First-principles data

Crystal, Space group, Functional, Result, experiment
ScGa₂, "P6/mmm, No. 191", WC+SOC, density of states within about 0.2 eV of the Fermi level 0.406 states/eV per atom; mean Fermi velocity 5.594 10⁵ m/s, -
Si2N2O, Cmc21, PET-OMAD-S (machine-learned potential), volume 12 Å³/atom, volume = 11.70 Å³/atom (diffraction)